Calculated properties

hybrid DFT (HSE06) predicts that Tl₄Hf₃O₁₂ (P1̄) has a computed bandgap of 2.5 eV.
DFT (r2SCAN) predicts that the (123) surface of NaGaGeO4 (I-4) (remark: perhaps lowered by a distortion) has a surface energy per unit area of 1.1 J/m².
DFT (r2SCAN) gives TiVAl₂(100) (I4/mmm) a vacuum work function of 4.1 eV.
HSE06+D3 predicts that Li₂CdSiTe₃Se (Cm) has an E_f of -0.7 eV atom⁻¹.
DFT (r2SCAN) predicts that the neutral point defect Vac(Si) in La₃YSi₄O₁₃ (P1̄) (Si-rich conditions) has a defect formation energy of 1.4 eV.
DFT (r2SCAN) gives ScMnSi (Pnma) an E_f of -0.7 eV atom⁻¹.
r2SCAN+rVV10 gives Ba2Nd2Cd2H (I4/mmm) a mass per unit volume of 5.79 g/cm3, a formation energy ΔE_cp relative to the most competing phases of 62 meV per atom and a density of states at the Fermi level of 0.69 per eV per atom.
DFT (r2SCAN) predicts that CoNi₂B(001) (Pnma) has a surface energy per unit area of 2.4 J/m².
DFT (r2SCAN) predicts that Al2Hf4N3 (P-3m1) has an E_f of -1.3 eV atom⁻¹.
DFT (r2SCAN) gives Li₄GaAl₃O₈ (R3̄m) an E_f of -2.8 eV atom⁻¹.
hybrid DFT (HSE06) gives SmMoN₃ (R3c) a mass per unit volume of 7.70 g/cm3 and a formation energy ΔE_cp relative to the most competing phases of 62 meV per atom.
DFT (r2SCAN) gives BeZnSi₂As₄ (Pc) a rigidity modulus of 55 GPa and a Young's modulus of 134 GPa.
r2SCAN+U gives BaSrCoUO₆ (P1̄) a computed lowest direct bandgap of 1.83 eV.
r2SCAN+rVV10 predicts that Nb₄AsSe (Pmma) has a rigidity modulus of 63 GPa and a Young's modulus of 156 GPa.
r2SCAN+rVV10 gives NaRhSeS (R3m) a rigidity modulus of 36 GPa and a Young's modulus of 92 GPa.
DFT (r2SCAN) gives Pa3AsN4 (R-3m) a volume of 16 Å3/atom.
DFT (r2SCAN) gives the (100) surface of MgTiPt2 (I4/mmm) a surface energy per unit area of 1.7 J/m².
DFT (r2SCAN) gives SrCa₂B₁₂O₂₁ (Pm) a B_0 of 149 GPa.
r2SCAN+rVV10 predicts that CaSc₂HfTe₆ (P3̄1m) has an E_f of -1.4 eV atom⁻¹.
DFT (r2SCAN) gives Tm₆ZnSb₂ (P6̄2m) a rigidity modulus of 39 GPa and a Young's modulus of 97 GPa.
DFT (r2SCAN) gives the (11-20) surface of C49O (R3m) a surface energy per unit area of 4.0 J/m².
DFT (r2SCAN) predicts that fluorite-type magnesium fluoride(311) (remark: perhaps lowered by a distortion) has a surface energy per unit area of 0.6 J/m².
hybrid DFT (HSE06) predicts that cubic zinc nitride has a computed bandgap of 0.9 eV. In the lab, Zn3N2 (anti-bixbyite, Ia-3) shows an optical gap of 1.49 eV (direct; sputtered polycrystalline film with about 5 at.% oxygen, Tauc plot).
hybrid DFT (HSE06) gives pyrochlore Er₂V₂O₇ (remark: 4f levels left out) a computed lowest direct bandgap of 2.35 eV.
DFT (r2SCAN) gives the (201) surface of LaNi4Rh (Cmmm) a surface energy per unit area of 1.8 J/m².
hybrid DFT (HSE06) predicts that BN (R3m) has a computed bandgap of 7.0 eV. Experimentally, BN (phase not stated) has a band gap of 6.4 eV (300 K, indirect).
DFT (r2SCAN) predicts that TiTa₂O₆ (P4₂/mnm) has a magnetization M of 0.0 Bohr magnetons per atom.
r2SCAN+rVV10 gives InGa₃Te₄ (Pm) a rigidity modulus of 14 GPa and a Young's modulus of 34 GPa.
rev-vdW-DF2 gives silver chloride (Cmcm) a magnetization M of 0.0 Bohr magnetons per atom.
DFT (r2SCAN) predicts that Y₄AlSi₃ (I4/mcm) has a rigidity modulus of 47 GPa and a Young's modulus of 117 GPa.
HSE06+D3 gives MgS (R3m) a volume of 22 Å3/atom. In the lab, MgS (Fm-3m) shows a volume of 17.61 Å³/atom (diffraction).
r2SCAN+rVV10 gives strontium nitrate (Pa3̄) a ⟨γ⟩_Wulff of 0.38 J/m², a largest {hkl} Wulff area fraction of 59 %, an equilibrium morphology flatness of 1, an elongation of the equilibrium morphology of 1, an equilibrium morphology sphericity of 0.93 and a formation energy of a 5-nanometer particle of -1.192 eV atom⁻¹.